Computed values

Y6Co2In (Immm) by r2SCAN+rVV10 → formation energy per atom -0.23 eV atom⁻¹
Nb3ScN4 (Pm-3m) by r2SCAN meta-GGA → V/N 10.8 Å³/atom
Ru5Fe11 (P4/mmm) by r2SCAN meta-GGA → modulus of rigidity (G) 95 GPa, elastic modulus (E) 247 GPa
ZnHgMg2Te4 (I-42m) by r2SCAN meta-GGA → V/N 32.8 Å³/atom
orthorhombic antiperovskite Ca3GeO (Pnma) by r2SCAN meta-GGA → V/N 20.9 Å³/atom; vs expt.: volume = 21.12 Å³/atom (diffraction)
PbS2 (I4/mcm) by HSE06 with spin-orbit coupling → computed bandgap 0.26 eV
Zr4SiN2H (Cmcm) by r2SCAN meta-GGA → magnetization M 0.00 μB/atom
Mn5Ir (Cmmm), (151) surface by r2SCAN meta-GGA → surface energy 1.89 J m-2
Sc3Ni2Ga9 (Immm) by r2SCAN+rVV10 → density ρ 6.62 g cm⁻³, decomposition energy ΔEd (compound minus competing phases) 27 meV per atom, E_coh 4.11 eV atom⁻¹, density of states at the Fermi energy 0.35 per eV per atom
ordered In0.875Al0.125As (F-43m) by r2SCAN meta-GGA → formation energy per atom -0.41 eV atom⁻¹
Y2Ba3O6 (I4/mmm) by HSE06 hybrid DFT → computed direct gap Eg^dir 4.03 eV
La2Y3Pt4 (P21/c), (100) surface by BEEF-vdW, on RPBE's structures → BEEF-vdW adsorption energy of CO -1.07 eV
KSbP2S6 (P21) by HSE06 hybrid DFT → computed bandgap 3.17 eV; vs expt.: band gap = 2.9 eV (powder, 295 K, UV-vis diffuse reflectance)
Zn3Cs2Te4 (Ibam) by r2SCAN meta-GGA → magnetization M 0.00 μB/atom
SnTiO4 (I41md) by r2SCAN meta-GGA → V/N 11.3 Å³/atom
CoMnB3 (Cmcm) by r2SCAN meta-GGA → V/N 7.7 Å³/atom